{"formula": "LaYO₂Te", "sg": "I4mm", "xc": "DD-r²SCANH with spin-orbit coupling", "theoretical Eg [eV]": 2.71}
{"formula": "B₂AsP", "sg": "I-42d", "case": "temperature: 300", "xc": "r2SCAN", "max. principal κL (300 K, BTE, r2SCAN) [W/(m K)]": 258.02, "isotope-pure κph at room temperature, averaged over directions (BTE, r2SCAN) [W/(m K)]": 268.93, "τ_4ph⁻¹/τ_tot⁻¹ for heat-carrying modes (r2SCAN-BTE, T = 300 K) [%]": 3.2, "r2SCAN BTE mean free path Λ50 at 50% thermal conductivity accumulation at room temperature [nm]": 731.9, "aa component of the lattice thermal conductivity tensor at room temperature (BTE with r2SCAN force constants) [W/(m K)]": 257.85, "lattice thermal conductivity along the b axis at room temperature (BTE, r2SCAN) [W/(m K)]": 257.85}
{"formula": "Cu₄Ge₂HI₄Br", "sg": "P3m1", "xc": "HSE06+D3", "average volume per atom [Å^3/atom]": 24.4}
{"formula": "LiAlB4", "sg": "P6/mmm", "xc": "r2SCAN", "density [g/cc]": 2.47, "energy relative to competing phases [meV atom⁻¹]": 66, "atomization energy per atom [eV atom⁻¹]": 5.13, "total DOS at the Fermi energy [per eV per atom]": 0.19}
{"formula": "Na₂Sr₅LaPt₂", "sg": "C2", "case": "no spin", "xc": "r2SCAN", "average volume per atom [Å^3/atom]": 42.8}
{"formula": "KInW₂O₈", "sg": "P-3m1", "case": "(0001) surface", "xc": "r2SCAN", "surface energy σ [J/m²]": 0.25}
{"formula": "Mg₂BeTe₃", "sg": "Imm2", "case": "temperature: 300", "xc": "Boltzmann equation in PET-MAD, on a structure that the potential relaxed and DFT didn't", "MLIP-BTE fraction of phonon thermal conductivity arising from intermode tunneling at room temperature [%]": 0.51, "fractional four-phonon scattering rate Γ4/Γ_tot of heat-carrying phonons at room temperature from the Boltzmann transport equation (BTE) using an ML interatomic potential [%]": 14.5, "MFP below which phonons contribute 50% of κ_lat at room temperature (ML potential, BTE) [nm]": 121.6, "lattice thermal conductivity κa at room temperature (Boltzmann transport, ML potential) [W/(m K)]": 15.83, "κL along b at room temperature (BTE, MLIP) [W/(m K)]": 14.23, "phonon thermal conductivity along the c axis at room temperature from the BTE with an ML potential [W/(m K)]": 14.08}
{"formula": "KLaSn3Se5", "sg": "R3m", "xc": "Meep, on r²SCAN with the gap of HSE06", "365 nm extinction ratio as a wire-grid polarizer [dB]": 42.0, "transmittance of the wire-grid polariser at a wavelength of 365 nm [%]": 62}
{"formula": "AlTaO₄", "sg": "I4₁md", "xc": "HSE06", "average volume per atom [Å^3/atom]": 10.3, "experiment": "AlTaO4 (C2/m): volume = 11.73 Å³/atom (diffraction)"}
{"formula": "RbBa₂MnO₅", "sg": "I4/mcm", "case": "temperature: 300", "xc": "Boltzmann equation in PET-OMat, on a structure that the potential relaxed and DFT didn't", "avg. phonon linewidth/frequency (300 K, BTE, ML potential) [%]": 14.28}
{"formula": "Ga₂Al₆P₆S₃", "sg": "Cmc2₁", "case": "(310) surface", "xc": "r2SCAN", "surface energy σ [J/m²]": 0.73}
{"formula": "Rb2TlGaTe4", "sg": "I-42m", "case": "temperature: 300", "xc": "Boltzmann equation in r²SCAN", "Tr(κL)/3 (r2SCAN, T = 300 K) [W/(m K)]": 0.79, "lowest principal lattice thermal conductivity at room temperature from the phonon Boltzmann equation with r2SCAN force constants [W/(m K)]": 0.52, "κL anisotropy (max/min) at room temperature from the r²SCAN phonon BTE": 2.50, "mean phonon Γ/ω at room temperature (r2SCAN BTE) [%]": 3.04, "fractional contribution of intermode tunnelling to κph at room temperature from the phonon Boltzmann equation in r2SCAN [%]": 8.73}
{"formula": "PmPd₄Hg", "sg": "F-43m", "xc": "r²SCAN, Reuss's bound at 300 K", "BR (300 K, r2SCAN) [GPa]": 125.5}
{"formula": "BaSrZr₂SeS₅", "sg": "P2₁/m", "xc": "r²SCANh", "enthalpy of formation [eV atom⁻¹]": -2.12}
{"formula": "AlN", "sg": "Fm-3m", "xc": "HSE06", "largest eigenvalue of the κl tensor at room temperature (HSE06 + BTE) [W/(m K)]": 80.67}
{"formula": "SiC", "sg": "P6₃", "case": "start: r²SCAN, carriers: holes", "xc": "G0W0 from r²SCAN", "G₀W₀ quasiparticle hole mass in the direction of smallest mass [m_e]": 0.48, "maximum directional hole effective mass (G₀W₀) [m_e]": 3.16, "assured G0W0 hole DOS effective mass [m_e]": 1.56, "G₀W₀ valence-band complexity factor": 1.7, "assured hole complexity factor (G0W0)": 1.7}
{"formula": "Ta5V7O24", "sg": "Pm", "xc": "r²SCAN+U", "modulus of rigidity (G) [GPa]": 99, "elastic modulus [GPa]": 259}
{"formula": "LuCuZnAs2", "sg": "Pnma", "case": "(001) surface", "xc": "r2SCAN", "remark": "perhaps lowered by a distortion", "surface energy σ [J/m²]": 0.69}
{"formula": "BaPd₄Sb₄", "sg": "Cmc2₁", "case": "no spin", "xc": "r2SCAN", "average volume per atom [Å^3/atom]": 23.9}
{"formula": "orthorhombic WO₂", "xc": "r²SCAN+U, at 300 K with vibrations", "r2SCAN+U volume at room temperature including vibrational effects [Å^3/atom]": 10.99, "experiment": "WO2 (P21/c): volume = 11.09 Å³/atom (diffraction)"}
{"formula": "CuBeGaSe₃", "sg": "Cm", "xc": "perturbation theory (r²SCAN)", "clamped-ion permittivity ε∞ used for AMSET transport calculations": 7.7}
{"formula": "Ge₂Te₃", "sg": "P-31m", "case": "(0001) surface", "xc": "r²SCAN+rVV10", "ionisation energy [eV]": 5.55}
{"formula": "CrB₄O₆N", "sg": "F-43m", "xc": "r²SCANh", "theoretical smallest direct gap [eV]": 4.37, "density [g/cc]": 3.64, "energy relative to competing phases [meV atom⁻¹]": -11}
{"formula": "Nd₂MnTe₇", "sg": "Cmcm", "case": "wavelength: 633, thickness: 10", "xc": "r²SCAN+rVV10, from the optical spectrum", "ωp,intra [eV]": 5.24}
{"formula": "Si2Te3", "sg": "Cm", "xc": "HSE06", "theoretical Eg [eV]": 2.60, "experiment": "Si2Te3 (P-31c): band gap = 2.2 eV"}
{"formula": "half-Heusler FeZrTe", "xc": "r2SCAN", "enthalpy of formation [eV atom⁻¹]": -0.44}
{"formula": "Y₂HfN₃", "sg": "C2/m", "xc": "r2SCAN", "minimum principal-axis plasma energy ħω_p,min [eV]": 5.18, "intermediate-to-maximum principal plasma frequency ratio": 0.98, "fraction of incident solar radiation absorbed by a flat surface [%]": 40, "visible light transmission (VLT) at 10 nm film thickness [%]": 94, "Q_LSP (−ε′/ε″) at 633 nm": 1.73, "R at 633 nm [%]": 60}
{"formula": "Al2GeSe", "sg": "I-42d", "xc": "r²SCAN+rVV10", "modulus of rigidity (G) [GPa]": 35, "elastic modulus [GPa]": 90}
{"formula": "Zr₄Pd₅Sb₅", "sg": "I-4", "xc": "isotropic Eliashberg theory in PBEsol", "superconducting transition temperature from isotropic Eliashberg theory [K]": 0.0}
{"formula": "Zn₇Ga₂₄O₄N₂₆", "sg": "Imm2", "xc": "r2SCAN", "density [g/cc]": 5.42, "energy relative to competing phases [meV atom⁻¹]": 82, "atomization energy per atom [eV atom⁻¹]": 4.16}
{"formula": "MgGa₂As₂Te₂S₂", "sg": "P-3m1", "xc": "r²SCAN+rVV10", "theoretical Eg [eV]": 0.00}
{"formula": "Ca₇LaPt₂", "sg": "C2/m", "case": "(11-1) surface", "xc": "r2SCAN", "surface energy σ [J/m²]": 0.47}